Compound	Space group	System	Theory	Remark	Result	experimental value
Rb3AgSi4	Pmmn	-	DFT (r2SCAN)	-	E_f -0.11 eV atom⁻¹	-
fresnoite (Ba2TiSi2O8)	-	-	r²SCAN+U	-	hydrostatic piezoelectric charge coefficient 5.6 pC/N; minimum principal strain per unit electric field along the polar axis -1.0 pC/N; maximum shear-mode piezoelectric charge coefficient 46.3 pC/N; highest piezoelectric coupling k² for thickness-shear vibration 26.9 %	-
S1 Sb1 Sc2	No. 62	-	DFT (r2SCAN)	-	atomic volume 22.1 Å³ per atom	-
barium niobium oxide (BaNb4O10)	No. 1	-	Boltzmann equation in r²SCAN	without scattering by electrons	ratio of maximum to minimum directional lattice thermal conductivity at room temperature from the Boltzmann transport equation with the r2SCAN functional 2.21; 300 K lattice thermal conductivity (LTC) in the lowest-κ direction from r2SCAN Boltzmann transport calculations 3.33 W/mK; directionally averaged lattice thermal conductivity κL at room temperature from the r2SCAN phonon BTE 5.03 W/mK	-
double perovskite Sr2TmRuO6	-	-	DFT (r2SCAN)	-	atomic volume 13.4 Å³ per atom	-
Ba3Mn2O8	R-3m	-	DFT (r2SCAN)	without scattering by spins	a-axis lattice thermal conductivity at room temperature (r2SCAN, phonon BTE) 1.09 W/mK; r2SCAN lattice thermal conductivity κL in the b direction at room temperature from the phonon Boltzmann equation 1.09 W/mK; lattice thermal conductivity κL in the c direction at room temperature from the phonon BTE with the r2SCAN functional 1.36 W/mK; κL (avg., isotopically pure, 300 K, r2SCAN-BTE) 1.18 W/mK; κL along the highest-κ direction at room temperature (r2SCAN, BTE) 1.36 W/mK	-
Sc-Rh-Al compound Sc3Rh4Al	No. 123	-	DFT (r2SCAN)	-	E_f -1.09 eV atom⁻¹	-
In3AlAs4	P-43m	-	r²SCAN+rVV10	-	κL along the highest-κ direction at room temperature (r2SCAN, BTE) 17.35 W/mK	-
strontium phosphide (Sr5P8)	No. 12	temperature: 600	Boltzmann equation in the hybrid HSE06	-	direction-averaged lattice thermal conductivity κ_lat at 600 K from the HSE06 phonon BTE 1.09 W/mK; lowest principal lattice thermal conductivity (LTC) at 600 K from an HSE06 phonon BTE calculation 1.04 W/mK; ratio of maximum to minimum directional lattice thermal conductivity at 600 K from the Boltzmann transport equation with HSE06 1.13; phonon ⟨Γ/ω⟩ at 600 K (HSE06, BTE) 4.73 %; proportion of lattice thermal conductivity due to interband phonon tunnelling at 600 K (Boltzmann transport, HSE06) 17.63 %	-
sodium copper iron oxide (Na3Cu2FeO6)	No. 12	temperature: 300	Boltzmann equation in the hybrid HSE06	without scattering by spins	Tr(κph)/3 at room temperature at the HSE06 level 4.41 W/mK; lowest principal lattice thermal conductivity (LTC) at room temperature from an HSE06 phonon BTE calculation 2.77 W/mK; ratio of maximum to minimum directional lattice thermal conductivity at room temperature from the Boltzmann transport equation with HSE06 2.43	-
Fe5Ir3	Cmmm	-	DFT (r2SCAN)	-	bulk modulus 236 GPa	-
silver cadmium tin telluride (Ag2CdSnTe4)	No. 82	temperature: 600, bands: hse06, carriers: electrons, doping: 19	perturbation theory (r²SCAN)	-	high-frequency dielectric constant ε∞ used in the AMSET calculation 11.2	-
strontium yttrium telluride (Sr2Y3Te6)	No. 12	(010)-oriented surface	r²SCAN+rVV10	-	surface energy per unit area 0.66 J m-2	-
B6 Ba3 O16 Si2	No. 2	-	hybrid DFT (HSE06)	-	computed minimum direct band gap 7.54 eV	-
magnesium zinc sulfide (Mg2ZnS3)	No. 9	-	DD-r²SCANH with spin-orbit coupling	-	bandgap difference (lowest direct − fundamental, DD-r2SCANH) 0.00 eV	-
HfSiO4	I41/amd	-	DFT (PBEsol)	without LO-TO splitting	highest-frequency Γ mode without LO–TO splitting 1006 cm-1	highest zone-centre phonon = 1022 cm⁻¹ (powder, Raman spectroscopy)
lutetium zinc sulfide (Lu2ZnS4)	No. 62	(111)-oriented surface	DFT (r2SCAN)	-	surface energy per unit area 0.77 J m-2	-
La-Zr-Pd compound La3ZrPd12	No. 123	-	DFT (r2SCAN)	-	computed bandgap 0.00 eV	-
Gd5Y3O12	I212121	-	Boltzmann equation in r²SCAN	without scattering by spins	ratio of maximum to minimum directional lattice thermal conductivity at room temperature from the Boltzmann transport equation with the r2SCAN functional 1.04; 300 K lattice thermal conductivity (LTC) in the lowest-κ direction from r2SCAN Boltzmann transport calculations 9.53 W/mK; directionally averaged lattice thermal conductivity κL at room temperature from the r2SCAN phonon BTE 9.76 W/mK; direction-averaged κL (r2SCAN, 300 K, 20 nm grains) 2.45 W/mK	-
BaLaCuS3	Pnma	-	DFT (r2SCAN)	-	a-axis lattice thermal conductivity at room temperature (r2SCAN, phonon BTE) 1.77 W/mK; r2SCAN lattice thermal conductivity κL in the b direction at room temperature from the phonon Boltzmann equation 2.23 W/mK; lattice thermal conductivity κL in the c direction at room temperature from the phonon BTE with the r2SCAN functional 1.68 W/mK; cutoff MFP giving half of the total lattice thermal conductivity at room temperature by the BTE with the r2SCAN meta-GGA 25.9 nm; κL (avg., isotopically pure, 300 K, r2SCAN-BTE) 1.90 W/mK; four-phonon contribution to the total scattering rate of heat-carrying phonons at room temperature (BTE, r2SCAN) 6.2 %	-
Li-Ho-Rh compound LiHoRh2	No. 225	-	DFT (r2SCAN)	-	atomic volume 15.9 Å³ per atom	-
La-Au-In compound La2Au3In5	No. 36	(132)-oriented surface	DFT (r2SCAN)	-	surface energy per unit area 0.82 J m-2	-
Rh-Pt compound Rh13Pt3	No. 38	-	DFT (r2SCAN)	-	shear modulus of elasticity 149 GPa; Young modulus 379 GPa	-
ordered In0.5Ga0.5PS4	No. 16	-	r²SCAN+rVV10	-	net magnetic moment μ 0.00 μ_B/atom	-